With TM, we obtain for tetragonal LiIn$_{2}$SbTe$_{2}$ (space group I$\bar{4}$m2) (biaxially strained by -1.5% in the (110) plane) a calculated minimum direct band gap of 0.634 eV.
With DFT-HSE06, we obtain for monoclinic Sc$_{2}$InAl$_{2}$N$_{5}$ (space group C2/m) a calculated minimum direct band gap of 3.223 eV.
Calculations on CaWO4 (space group I41/a) (+0.75% biaxial strain in the (001) plane) with DFT-PBEsol yield a calculated minimum direct band gap of 4.101 eV.
With DFT-HSE06, we obtain for MgGeN2 (space group R-3m) (-2% biaxial strain in the (10-10) plane) a calculated minimum direct band gap of 4.510 eV. Measurements on MgGeN2 (Pna21) find a band gap of 4.28 eV (film, optical transmittance).